1. Er₃TbBr₆ (#10): r2SCAN+rVV10 density 6.24 g/cm³, energy above competing phases 27 meV/atom
2. AlSr₃O₄F (#140): HSE06 calculated least direct gap 6.41 eV
3. PtFe₂B₂ (#65): r2SCAN formation energy -0.2 eV/atom
4. VSiN₃ (#164): r2SCAN volume 11 Å³/atom
5. Sr6SnO8 (Fm-3m): r2SCAN density 4.93 g/cm³, energy above competing phases 31 meV/atom, cohesive energy 5.24 eV/atom
6. Sr₂C₃ (#12): r2SCAN+rVV10 formation energy -0.2 eV/atom
7. AlLiCs₂As₂ (#72): HSE06+D3 calculated band gap 2.1 eV
8. GaNa₂IO₆ (#14): r2SCAN net magnetic moment 0.0 μB/atom
9. HfGa₂ZnN₄ (#31): HSE06 formation energy -0.7 eV/atom
10. GaAlTe3 (Cc): HSE06 calculated least direct gap 1.84 eV, calculated band gap with spin-orbit coupling 1.46 eV
11. Ba3Mo2O9 (P63/mmc): r2SCAN+U (remark: without LO-TO splitting) highest zone-center phonon frequency 876 cm-1
12. Cu₁₁Ca (#141): r2SCAN volume 13 Å³/atom
13. NbTaC₂ (#194): r2SCAN density 11.09 g/cm³, energy above competing phases -12 meV/atom, cohesive energy 8.09 eV/atom, states at Fermi level 0.17 per eV per atom
14. RhB (#187): r2SCAN formation energy -0.3 eV/atom
15. ScAuO₂ (#166): a search for surface states (r2SCAN) calculated part of the gap that surface states fill 0.01 eV, calculated reach of filled surface states into the gap 0.01 eV, calculated reach of empty surface states into the gap 0.00 eV
16. Sc₄CsSe₆ (#10): r2SCAN volume 28 Å³/atom
17. Si₅O₂₅As₆ (#148): r2SCAN shear modulus 54 GPa, Young's modulus 132 GPa
18. Bi₃Zr₅ (#193), (10-12) slab: r2SCAN+rVV10 work function 3.9 eV
19. perovskite VLaO₃ (#62), (121) slab: r2SCAN surface energy 1.3 J/m2
20. TaHfLa₂O₇F (#2): HSE06 formation energy -3.6 eV/atom
21. Ga₂MgTe₄ (#82), (101) slab: r2SCAN+rVV10 (remark: may be polar) surface energy 0.5 J/m2
22. Al₂Fe₃N₃ (#164): r2SCAN largest atomic moment 2.89 μB, magnetisation 0.00 T, size of the spin polarisation at Fermi level 0.00 %, lead of parallel spins over the best other order -9 meV per magnetic atom
23. Ir₃Ru₂B₃ (#156), (10-10) slab: r2SCAN surface energy 2.3 J/m2
24. AlV₄C₃ MAX phase: r2SCAN density 5.33 g/cm³, energy above competing phases 13 meV/atom, cohesive energy 6.25 eV/atom, states at Fermi level 0.39 per eV per atom; vs experiment: density = 5.16 g/cm³ (theoretical density from lattice parameters)
25. La₃AsTe₃ (#198): r2SCAN+rVV10 density 6.73 g/cm³, energy above competing phases 17 meV/atom, cohesive energy 5.18 eV/atom
26. SnCuCsS₃ (#6): r2SCAN+rVV10 volume 27 Å³/atom
27. beta′-Mg₇Y: r2SCAN density 2.24 g/cm³, energy above competing phases 40 meV/atom, cohesive energy 2.03 eV/atom, states at Fermi level 0.60 per eV per atom
28. CsTaWO6 (Imma): r2SCAN calculated least direct gap 3.36 eV
29. Ga₃Pt₂ (#166): r2SCAN+rVV10 volume 15 Å³/atom; vs experiment: Ga3Pt2 (P-3m1): volume = 15.95 Å³/atom (diffraction)
30. Al₂Sr₃P₄ (#15), (101) slab: r2SCAN surface energy 0.6 J/m2
31. GeF4 (Cmce): HSE06 calculated band gap 7.1 eV
32. Ca₃CsGe₄ (#59): r2SCAN volume 28 Å³/atom